Within r2SCAN+D4, tetragonal BiOBr [P4/nmm] is found to have a calculated band-gap energy of 2.6 eV. Experiment gives it a band gap of 2.92 eV (experimental value quoted from Springer Materials). TlGeBr2Cl [Cm] was studied in PBE0, where its volume equals 37 A^3/atom.